* CdLi4N2 [C2/m, monoclinic], -1.2% (0001) biaxial strain: PBE0-1/3 calculated energy band gap 2.66 eV
* ordered Ta1.5Nb0.5O5 [Cm, monoclinic], -1.6% (001) biaxial strain: r²SCAN+rVV10 calculated energy band gap 2.75 eV
* F6KRh [R-3, rhombohedral]: HSE calculated energy band gap 1.85 eV
* CaPb6Sc [P4/mmm, tetragonal]: HSE calculated energy band gap 0.00 eV
* ordered Ba0.25Sr0.75O2 [Fmmm, orthorhombic], -3% strain applied along the [001] axis: GGA-PBEsol calculated energy band gap 2.06 eV
* La2ScAlO6 [C2/m]: GGA-PBEsol calculated energy band gap 3.97 eV
* As2CuIrLa2O2 [P-4m2, tetragonal], (001) in-plane biaxial strain of -4.5%, no out-of-plane cell relaxation: r²SCAN calculated energy band gap 0.00 eV
* C7H8P4Te [P21]: rVV10 calculated energy band gap 0.38 eV
* ordered Zn0.6Cd0.2Hg0.2Se0.2Te0.8 [Pm, monoclinic]: WC calculated energy band gap 0.00 eV
* Cs2AgBiCl6 double perovskite [Fm-3m]: M05-2X calculated energy band gap 5.46 eV [lab value: optical gap 2.5 eV (from a Tauc plot for an indirect gap, at an unstated temperature, by diffuse reflectance, on a single crystal)]
* O6SrTa2 [C2/m, monoclinic], +1% (100) biaxial strain: HSE calculated energy band gap 5.70 eV [lab value: unstrained O6SrTa2 (phase not stated): band gap 4.4 eV (powder)]
* NbSBr2 [C2]: MS2 calculated energy band gap 1.10 eV
* Fe8Sn [I4/mmm, tetragonal]: GGA-PBEsol calculated energy band gap 0.00 eV
* GaS [I4/mmm, tetragonal]: HSE calculated energy band gap 0.70 eV [lab value: GaS (P63/mmc): band gap 2.5 eV]
* AlGa3In2Se6 [P-1, triclinic], ordered P-1 structure with 20% unlike-atom pairs: M06-2X calculated energy band gap 3.75 eV
* CaZrTeO6 [P312]: HSE calculated energy band gap 4.67 eV
* TiV5Cr2 [I4/mmm], on the lattice of TiV5W2: r²SCAN+rVV10 (remark: doubtful) calculated energy band gap 0.00 eV
* Nb3Ta2Ti2 [R-3m, rhombohedral], constrained to the Ta2W3Ti2 lattice: HSE calculated energy band gap 0.00 eV
* BaO6SbSrY [I-4, tetragonal]: HSE (remark: doubtful: two programs disagree under PBEsol) calculated energy band gap 5.70 eV
* Cu2Ga3Ti3 [P-62m, hexagonal]: HSE calculated energy band gap 0.00 eV
* Ge7S5SeTe [R3m, rhombohedral]: HSE calculated energy band gap 0.50 eV
* Ga5Mn4Ni [P4/mmm, tetragonal]: LDA calculated energy band gap 0.00 eV
* Be3Cd3SeTe5 [P3m1], on the lattice of Be3Zn3SeTe5: HSEsol calculated energy band gap 1.66 eV
* AgC2KN2 [R-3m, rhombohedral], -3% strain applied along the [1-100] axis: HSE calculated energy band gap 4.57 eV